Calculated properties

Compound & Symmetry & Method & Lattice constant c [Å] & measured \\
\hline
CaZnOS & P63mc & r2SCAN meta-GGA & 11.330 & a = 3.757, c = 11.404 Å \\